1. LaRhPdSbAs (space group #129), -1.5% biaxial strain in the (001) plane: r²SCAN mean atomic volume 20.4 Å3/atom
2. RbKCu₄Cl₄I₂ (space group #6), +3% biaxial strain in the (100) plane: GGA-PBEsol mean atomic volume 26.1 Å3/atom
3. Ti₃MoAl₈ (space group #8): GGA-PBEsol mean atomic volume 15.4 Å3/atom
4. Al₄NP₂Sb (space group #38): PET-OMat-S (machine-learned potential) mean atomic volume 19.6 Å3/atom
5. Hf2BAs (space group Cmcm): HSE mean atomic volume 16.2 Å3/atom
6. beta-WP₂: r²SCAN mean atomic volume 14.8 Å3/atom; vs experiment: volume = 14.64 Å³/atom (diffraction)
7. GeF₄ (space group #15), +1% biaxial strain in the (010) plane: PET-OMAD-S+D3(BJ) (machine-learned potential) mean atomic volume 15.2 Å3/atom; vs experiment: unstrained GeF4 (I-43m): volume = 16.50 Å³/atom (diffraction)
8. HfSe₂ (space group #137): rev-vdW-DF2 mean atomic volume 23.6 Å3/atom
9. InGa₃Tl₄Se₈ (space group #156), +1% biaxial strain in the (0001) plane: r2SCAN+D3(BJ) mean atomic volume 28.5 Å3/atom
10. N (space group #2), at 1 GPa: rev-vdW-DF2 mean atomic volume 17.7 Å3/atom
11. PdGa₂F₈ (space group #12): r2SCAN+rVV10 mean atomic volume 11.5 Å3/atom
12. Ni2AuSn4 (space group R-3m), +1.2% biaxial strain in the (11-20) plane: PET-MAD-S 1.6 (machine-learned potential) mean atomic volume 20.0 Å3/atom
13. Cu₂CdGeSe₂Te₂ (space group #5), -0.8% biaxial strain in the (010) plane: HSE mean atomic volume 25.8 Å3/atom
14. SmSI (space group #166): PET-OMat-S+D3(BJ) (machine-learned potential) mean atomic volume 32.1 Å3/atom; vs experiment: volume = 32.46 Å³/atom (diffraction)
15. Ca₂BiI (space group #123), P2/m order with 67% unlike pairs: GGA-PBEsol mean atomic volume 32.9 Å3/atom
16. Pd3Cu2 (space group R-3m): GGA-PBEsol mean atomic volume 13.4 Å3/atom